{"formula": "cubic V (vanadium)", "sg": "Im-3m", "case": "uniaxial [001] strain of +0.5%", "xc": "DFT (PBEsol)", "remark": "doubtful", "λ": 1.552, "observed": "unstrained V (Im-3m): electron–phonon coupling constant 0.6 (empirical, from tunnelling, Tc and specific heat)"}
{"formula": "β-lithium aluminide", "case": "uniaxial ε_[110] = +2%, ε⊥ = 0", "xc": "DFT (PBEsol)", "λ": 0.284, "electron mean free path λ (300 K) [nm]": 12.60}
{"formula": "rock-salt zirconium nitride", "case": "uniaxial [110] strain of +0.5%", "xc": "DFT (PBEsol)", "λ": 0.697, "electron mean free path λ (300 K) [nm]": 6.022, "observed": "unstrained ZrN (Fm-3m): electron–phonon coupling constant 0.67"}
{"formula": "cubic Al1 Mo1 Ni1 W1", "sg": "F-43m", "xc": "r2SCAN meta-GGA", "remark": "doubtful: a missing or small moment may come from starting with too little spin, or none", "λ": 0.358, "electron mean free path λ (300 K) [nm]": 4.293}
{"formula": "Cu3Au-type Pt3Sn", "case": "at 8 GPa", "xc": "r2SCAN meta-GGA", "λ": 0.249, "electron mean free path λ (300 K) [nm]": 7.061}
{"formula": "NiSi2", "sg": "Fm-3m", "xc": "r2SCAN meta-GGA", "λ": 0.271, "electron mean free path λ (300 K) [nm]": 14.16}
{"formula": "Pt (platinum)", "xc": "DFT (PBEsol)", "remark": "doubtful", "λ": 0.544, "observed": "electron–phonon coupling constant 0.6 (empirical, from tunnelling, Tc and specific heat)"}
{"formula": "TaN", "sg": "P-62m", "case": "+1.5% shear strain between [11-20] and [1-100]", "xc": "DFT (PBEsol)", "λ": 0.114, "electron mean free path λ (300 K) [nm]": 33.34}
{"formula": "cubic Au1 In2", "sg": "Fm-3m", "xc": "r2SCAN meta-GGA", "λ": 0.410, "electron mean free path λ (300 K) [nm]": 15.05}
{"formula": "fcc calcium", "xc": "r2SCAN meta-GGA", "λ": 0.125, "electron mean free path λ (300 K) [nm]": 24.51}
{"formula": "rock-salt LaSe", "sg": "Fm-3m", "xc": "DFT (PBEsol)", "λ": 0.372, "electron mean free path λ (300 K) [nm]": 6.815, "observed": "electron–phonon coupling constant 0.42 (by McMillan's formula, quoted in Table S2 with specific-heat data)"}
{"formula": "L21 TiRu2Al", "case": "constrained to the WRu2Al lattice", "xc": "r2SCAN meta-GGA", "λ": 0.538, "electron mean free path λ (300 K) [nm]": 3.822}
{"formula": "D022 niobium trialuminide", "case": "uniaxial [110] strain of +1%", "xc": "DFT (PBEsol)", "remark": "doubtful", "λ": 0.067, "electron mean free path λ (300 K) [nm]": 42.65}
{"formula": "Cu3Au-type ZrIr3", "xc": "DFT (PBEsol)", "remark": "doubtful: the k-mesh, or the interpolation on it, may be too coarse", "λ": 0.394}
{"formula": "epsilon-zirconium dihydride", "case": "uniaxial [100] strain of -1.2%", "xc": "r2SCAN meta-GGA", "λ": 0.227, "electron mean free path λ (300 K) [nm]": 12.98}
{"formula": "body-centered cubic sodium", "case": "ε_biax = -0.5% in the (110) plane", "xc": "DFT (PBEsol)", "λ": 0.180, "electron mean free path λ (300 K) [nm]": 39.49, "observed": "unstrained Na (Im-3m): electron–phonon coupling constant 0.16 (empirical, from tunnelling, Tc and specific heat)"}
{"formula": "Mo (molybdenum)", "xc": "DFT (PBEsol)", "remark": "doubtful", "λ": 0.431, "observed": "electron–phonon coupling constant 0.41 (bcc)"}
{"formula": "B2 PdCu", "case": "at 10 GPa", "xc": "DFT (PBEsol)", "λ": 0.110, "electron mean free path λ (300 K) [nm]": 28.83}
{"formula": "cubic HfC (hafnium carbide)", "sg": "Fm-3m", "case": "constrained to the NbC lattice", "xc": "DFT (PBEsol)", "λ": 0.138, "electron mean free path λ (300 K) [nm]": 35.53}
{"formula": "L12 TaCo3", "sg": "Pm-3m", "xc": "DFT (PBEsol)", "λ": 0.180, "electron mean free path λ (300 K) [nm]": 9.831}
{"formula": "ScSe", "sg": "Fm-3m", "case": "on the lattice of ScS", "xc": "r2SCAN meta-GGA", "λ": 0.644, "electron mean free path λ (300 K) [nm]": 4.006}
{"formula": "L12 Pt3Zn", "xc": "r2SCAN meta-GGA", "λ": 0.566, "electron mean free path λ (300 K) [nm]": 5.442}
{"formula": "rock-salt scandium arsenide", "sg": "Fm-3m", "case": "at 4 GPa", "xc": "r2SCAN meta-GGA", "λ": 0.099, "electron mean free path λ (300 K) [nm]": 33.71}
{"formula": "rock-salt hafnium nitride", "sg": "Fm-3m", "case": "at 3 GPa", "xc": "r2SCAN meta-GGA", "λ": 0.938, "electron mean free path λ (300 K) [nm]": 4.545}
{"formula": "C15 LaPt2", "xc": "r2SCAN meta-GGA", "λ": 0.210, "electron mean free path λ (300 K) [nm]": 10.01}
{"formula": "trigonal Nb1 Si1 Ta1", "sg": "P3m1", "xc": "DFT (PBEsol)", "remark": "doubtful", "λ": 0.593}
{"formula": "cubic Mo2 Nb1 W1", "sg": "Fm-3m", "xc": "r2SCAN meta-GGA", "remark": "doubtful", "λ": 0.279}
{"formula": "W (tungsten)", "xc": "r2SCAN meta-GGA", "λ": 0.258, "electron mean free path λ (300 K) [nm]": 19.17, "observed": "electron–phonon coupling constant 0.28 (bulk value)"}
{"formula": "CrB-type NbB", "sg": "Cmcm", "case": "+3.38% shear strain between [010] and [001]", "xc": "DFT (PBEsol)", "λ": 0.233, "electron mean free path λ (300 K) [nm]": 16.68}
{"formula": "Cr3Si-type Nb3Sb", "case": "at 3 GPa", "xc": "DFT (PBEsol)", "λ": 0.305, "electron mean free path λ (300 K) [nm]": 6.343, "observed": "Nb3Sb (A15, Pm-3n) at ambient pressure: electron–phonon coupling constant 0.3"}
{"formula": "K", "sg": "Im-3m", "case": "+1% uniaxial strain along [110]", "xc": "r2SCAN meta-GGA", "λ": 0.099, "electron mean free path λ (300 K) [nm]": 68.12, "observed": "unstrained K (Im-3m): electron–phonon coupling constant 0.13 (recommended thermodynamic lambda)"}
{"formula": "orthorhombic NiB (nickel monoboride)", "sg": "Cmcm", "case": "at 6 GPa", "xc": "DFT (PBEsol)", "λ": 0.219, "electron mean free path λ (300 K) [nm]": 12.36}